Simulation summary

Na2AcLaSe4 (P2/m)
functional: PBEsol
static εr: 14.6

La4Ba2S7O (R3m, #160)
functional: r2SCAN
static εr: 15.3

Tl2MgBaCl6 (R-3, #148)
functional: PBEsol
static εr: 11.1

TaTlF6 (R-3, #148)
functional: r2SCAN
static εr: 5.7

Cd4ZnS4Se (R3m), +3.6% biaxial strain in the (0001) plane
functional: r2SCAN
static εr: 10.1

RbH (R3m, #160)
functional: r2SCAN
static εr: 7.2

ordered Cs0.5Na0.5MgAs0.75P0.25 (I4mm, #107), at 2 GPa
functional: r2SCAN
static εr: 11.7

LiNbO2 (R3m)
functional: PBEsol
static εr: 14.9

ordered Mg0.25Zn0.25Cd0.5Te (Cm, #8), +3% biaxial strain in the (010) plane
functional: PBEsol
remark: doubtful
static εr: 11.3

9R-BaSiO3, -1.5% uniaxial strain along [1-100]
functional: PBEsol
static εr: 18.0
experiment: unstrained BaSiO3 (P212121): static permittivity 11.1 (polycrystal, 92.4% dense, Hakki-Coleman resonator)

SiO2 (I-42d)
functional: r2SCAN+D3(BJ)
static εr: 3.8
experiment: SiO2 (amorphous, quartz glass): static permittivity 3.8

SrGaInS4 (P4/nbm)
functional: r2SCAN
static εr: 11.0